DFT results

Within GW (G0W0@PBE), In2GaAl3N6 (P3m1) is found to have a theoretical smallest direct gap of 1.913 eV. zinc telluride (ZnTe) (+1.5% uniaxial strain along [110]) was studied in PBEsol, where its theoretical smallest direct gap equals 0.914 eV. In the lab, unstrained ZnTe (F-43m) shows a band gap of 2.26 eV. Within HSE06@PBE, BaSnZr2O6 (P4/mmm) is found to have a theoretical smallest direct gap of 4.253 eV. zinc monoxide (ZnO) (+1.6% uniaxial strain along [1-100]) was studied in PBE+U, where its theoretical smallest direct gap equals 1.416 eV. When unstrained ZnO (wurtzite, P63mc) is measured, the band gap is 3.37 eV. tetragonal barium metatitanate was studied in SCAN, where its theoretical smallest direct gap equals 2.684 eV. Measurements on it find a smallest direct gap of 3.05 eV (tetragonal, single crystal, 298 K, from k^2 extrapolation, optical absorption edge). rutile nickelous fluoride (P4$_{2}$/mnm) (-1.2% biaxial strain in the (001) plane) was studied in LAK, where its theoretical smallest direct gap equals 3.471 eV. Experiment gives unstrained NiF2 (P42/mnm) a band gap of 9.0 eV. Within HSE06@PBE, α-NaAlO2 (R-3m) (+2.4% biaxial strain in the (0001) plane, other dimensions held) is found to have a theoretical smallest direct gap of 6.069 eV. ZrTi$_{3}$O$_{8}$ (P$\bar{4}$m2) was studied in GFN1-xTB (tight binding), where its theoretical smallest direct gap equals 1.664 eV.